Computed values

Sn₄S₇O in P1 | r2SCAN | ε_s 9.2
ScLiS2 in P3m1 | HISS+SOC (remark: without LO-TO splitting) | highest Γ-point phonon frequency 424 cm⁻¹
CsScGeBr₃Cl₃ in P1 | r2SCAN | average volume per atom 36.4 Å³/atom
HfTe₂S in P2₁/m | mBEEF (remark: doubtful: it includes the strain energy of another functional's geometry) | E_f -0.82 eV per atom
MgCdVO₄ in Cm | optB88-vdW | max. atomic spin moment m_s 0.988 μB
Ge₂C in I4̄m2 | r2SCAN | average volume per atom 15.1 Å³/atom
LiGeP in P3m1 | PBEsol | conduction-band effective mass 0.40 m_0
Cd₂B in P3̄m1, lattice parameters set to Mg₂B values | OFR2 | DOS near E_F (about ±0.2 eV) 0.313 states/eV per atom
YPdCd₄ in F4̄3m | PET-MAD-S 1.6 (machine-learned potential) | lowest Γ-point phonon frequency excluding acoustic modes (imaginary reported as negative) -36.01 cm⁻¹
HfMoGe in Pnma, biaxially strained by +1% in the (010) plane, cell otherwise fixed | PBEsol | lowest Γ-point phonon frequency excluding acoustic modes (imaginary reported as negative) 79.80 cm⁻¹
BaSr in P3̄m1 | PET-OMat-S (machine-learned potential) | E_f 0.01 eV per atom
Ba₃Sc₄O₉ in R3, lattice parameters set to Ba₃Y₄O₉ values | evGW@r²SCAN | calculated smallest direct gap 5.827 eV
Ba₃Ti₂O₇ in Fmm2, under 7.5 GPa | rigid-ion Morse (force field) | average volume per atom 13.5 Å³/atom
Bi3SbS4Br4 in P1, +2.4% biaxial strain in the (100) plane | r²SCAN+D3(BJ) | average volume per atom 28.6 Å³/atom
CaP₂N₄ in Cc | PET-OMat-S (machine-learned potential) | Voigt–Reuss–Hill shear modulus 62.91 GPa | Young's modulus (Voigt–Reuss–Hill average) 157.2 GPa | VRH Poisson's ratio 0.249 | longitudinal acoustic velocity (polycrystalline average) 7.753 km/s | aggregate shear-wave velocity V_S 4.479 km/s | Θ_D (elastic) 647.4 K
HfTaNb in Imma | PBEsol | lowest Γ-point phonon frequency excluding acoustic modes (imaginary reported as negative) 73.46 cm⁻¹
eta-AuSn₄ in Ccce, under biaxial strain of +1.6% in the (001) plane | r2SCAN (remark: without LO-TO splitting) | highest Γ-point phonon frequency 130 cm⁻¹
TiCu₃S₄ in P4̄3m | r²SCAN+SOC (remark: doubtful: the average over energy may be far from the value at the Fermi level itself, and can even change the other way) | DOS near E_F (about ±0.2 eV) 0.982 states/eV per atom
Ti₂MoAu in P4/mmm | HSEsol | average volume per atom 15.8 Å³/atom
HfSi in Cmcm | PBEsol | average volume per atom 16.6 Å³/atom [experiment: HfSi (Pnma): volume 16.97 Å³/atom (diffraction)]
Mo₂N in P3̄1m | PBEsol | DOS near E_F (about ±0.2 eV) 0.600 states/eV per atom
BP in P6̄m2 | HISS | calculated E_g 1.29 eV [experiment: BP (zinc blende, F-43m): band gap 2.0 eV]
LiMn₂GaO₄ in I4̄2m | HSE06 (remark: not the ground state) | calculated E_g 1.71 eV
CsRbKIrBr6 in F-43m | LAK | average volume per atom 34.9 Å³/atom
SrRhGeSi2 in I4mm | HSEsol | average volume per atom 18.1 Å³/atom
Ti2NbSn in Fm-3m | r2SCAN | resistivity ρ at 300 K 33.3 μΩ-cm
Bi3SbO4F4 in Cm | SevenNet-0+D3(BJ) (machine-learned potential) | Voigt–Reuss–Hill shear modulus 32.94 GPa | Young's modulus (Voigt–Reuss–Hill average) 80.68 GPa | VRH Poisson's ratio 0.225
Ca₂HgSi in Fm3̄m | MACE-MPA-0 (machine-learned potential) | average volume per atom 25.0 Å³/atom
CsAuF6 in R-3m, -0.5% biaxial strain in the (0001) plane | PET-MAD-S 1.6 (machine-learned potential) (remark: without LO-TO splitting) | highest Γ-point phonon frequency 616 cm⁻¹ [experiment: unstrained CsAuF6 (R-3): highest zone-centre phonon 640 cm⁻¹ (powder, infrared absorption)]
AlB2-type ScB₂ in P6/mmm | r2SCAN | c-axis resistivity–mean free path product 12.19 10⁻¹⁶ Ω m²
Ti₂TaGe₂Si₄ in C222 | MACE-MPA-0 (machine-learned potential) | E_f -0.45 eV per atom
ZrVSn in I4/mmm | LDA | DOS near E_F (about ±0.2 eV) 0.679 states/eV per atom